First-principles data

formula & space group & system & theory & V/N [Å3/atom] & lab value \\
\hline
ScGaN2 & R-3m & - & PBEsol & 10 & - \\
Fe4PtNi3 & P4/mmm & - & PBEsol & 11 & - \\
B1 In1 N4 Sc2 & R$\bar{3}$m, No. 166 & - & PET-OMAD-S (machine-learned potential) & 10 & - \\
PtNiGeSi & Pmn21 & +2.4% biaxial strain in the (001) plane & PET-OMat-S (machine-learned potential) & 15 & - \\
L12 Fe3Pt & Pm-3m & at 3 GPa & PBE & 13 & Fe3Pt (Pm-3m) at ambient pressure: volume = 14.49 Å³/atom (diffraction) \\
TaNi2 & I4/mmm & +2.25% biaxial strain in the (100) plane & EAM (force field) & 13 & unstrained TaNi2 (I4/mmm): volume = 13.11 Å³/atom (diffraction) \\
Al1 Ga5 N6 & Cm, No. 8 & (001)-plane biaxial strain: +1.5% & PET-OMAD-S+D3(BJ) (machine-learned potential) & 11 & - \\
SrMnOS & R3m & at 4 GPa & SevenNet-0 (machine-learned potential) & 17 & - \\